- MoTa2N3 in P-6: PBE density of states within about 0.2 eV of the Fermi level 0.438 states/eV per atom
- TaW2 in Fmmm, +1.5% biaxial strain in the (001) plane, other dimensions held: PBE (remark: without LO-TO splitting) highest zone-center phonon frequency 180 cm⁻¹
- PbPd2Sc2 in P4/mbm: PBEsol volume 19.0 Å³ per atom
- HfSi5Ge6 in Cm: SevenNet-l3i5 (machine-learned potential) lowest optical phonon at the zone centre (negative if imaginary) 53.13 cm⁻¹
- AgCrK2Br6 in Fm-3m: PET-OMat-S (machine-learned potential) shear modulus (Hill average) 8.84 GPa, Young's modulus (Hill average) 23.71 GPa, elastic constant C11 39.79 GPa, elastic constant C12 17.38 GPa, elastic constant C44 7.54 GPa, Poisson's ratio (Hill average) 0.341
- Zn6SeS2Te3 in P31m, biaxially strained by +0.8% in the (0001) plane: Stillinger-Weber (force field) lowest optical phonon at the zone centre (negative if imaginary) 80.94 cm⁻¹
- SnTiBa2O6 in Pmm2, +1% [001] uniaxial strain: PBE energy relative to the unstrained cell 0.500 meV/atom, uniaxial stress, positive in tension 1.325 GPa
- V5BGe3 in P63/mcm: PBE largest spin moment on one atom 0.000 μB
- BiCu2SbTe4 in P21/m: PBE+D4 formation energy -0.09 eV per atom
- tetragonal PbTiO3 in P4mm: PBE volume 14.0 Å³ per atom [expt.: volume 12.63 Å³/atom (diffraction)]
- cubic double perovskite MoZnSr2O6, at 4.5 gigapascals: r2SCAN+rVV10 calculated smallest direct gap 2.638 eV
- MgTi in P4/mmm: PET-OMat-S (machine-learned potential) volume 19.3 Å³ per atom
- NbSe2F in P4/mmm: SevenNet-l3i5 (machine-learned potential) lowest optical phonon at the zone centre (negative if imaginary) -93.53 cm⁻¹
- AlGaPAs in R3m: GW (G0W0 from PBEsol) calculated smallest direct gap 2.051 eV
- Pb2SSe in R-3m, at 0.5 gigapascals: LDA lowest optical phonon at the zone centre (negative if imaginary) 42.09 cm⁻¹
- Hf2P3I3 in Pm: PBE+D3(BJ) formation energy -0.63 eV per atom
- Sn3ZnO4 in I4mm: PBE+D3(BJ) (remark: doubtful: the cell is unstable against strain in DFT) elastic constant C11 162.9 GPa, elastic constant C12 -0.06 GPa, elastic constant C13 9.74 GPa, elastic constant C33 35.45 GPa, elastic constant C44 4.49 GPa
- niobia in Pmmn, biaxially strained by -2% in the (010) plane: PBEsol lattice constant a 3.741 Å, lattice constant b 13.12 Å, lattice constant c 3.865 Å, density 4.653 g/cm³, mean distance to the nearest neighbour 1.865 Å, shortest distance from O to its first shell of neighbours 1.809 Å [expt.: unstrained Nb2O5 (phase not stated): density 4.46 g/cm³]
- Al3Ga3Pd4La2 in P6/mmm, ε_biax = +2% in the (10-10) plane, all other strains zero: PBE density of states within about 0.4 eV of the Fermi level 0.449 states/eV per atom, energy relative to the unstrained cell 10.46 meV/atom, mean in-plane stress, positive in tension 4.156 GPa
- GaAlInN3 in Cm: PBE lattice constant a 12.12 Å, lattice constant b 3.293 Å, lattice constant c 7.905 Å, density 5.527 g/cm³, mean distance to the nearest neighbour 1.962 Å, β of the conventional cell 105.1 °
- AgBiO2 in P63/mmc: r2SCAN volume 18.4 Å³ per atom
- Ge2Si in I-4m2, biaxially strained by -1% in the (110) plane: r2SCAN mean electron effective mass 0.27 electron masses
- Mo2WNbSe8 in Pmm2, ε_biax = +3% in the (010) plane, all other strains zero: rev-vdW-DF2 (remark: doubtful) density of states within about 0.4 eV of the Fermi level 0.279 states/eV per atom
- TaNb5P6 in Pmm2: PET-OMAD-S (machine-learned potential) lowest optical phonon at the zone centre (negative if imaginary) 123.1 cm⁻¹
- AlGa2P2N in P3m1: PET-OMat-S (machine-learned potential) formation energy -0.37 eV per atom
- bcc gold: LDA volume 16.6 Å³ per atom [expt.: Au (Fm-3m): volume 16.96 Å³/atom (diffraction)]
- germanium, 2D sheet: LDA density of states within about 0.2 eV of the Fermi level 0.123 states/eV per atom
- Tl3AsO3 in R3m: HSEsol calculated band gap 1.87 eV
- fcc nickel: PBE+SOC density of states within about 0.2 eV of the Fermi level 1.668 states/eV per atom, mean Fermi velocity 2.780 10⁵ m/s, largest spin moment on one atom 0.654 μB [expt.: ordered moment 0.6 μB (for Ni, reduced to saturation at 0 K)]
- Al3CrO6 in R3, at 1.5 gigapascals: rigid-ion Morse (force field) volume 8.6 Å³ per atom
- Zr3HfO8 in P-4m2, biaxially strained by +1.5% in the (100) plane: AM05 energy relative to the unstrained cell 4.114 meV/atom, mean in-plane stress, positive in tension 3.782 GPa
- Mg2CdO3 in P3m1: SevenNet-l3i5 (machine-learned potential) formation energy -2.03 eV per atom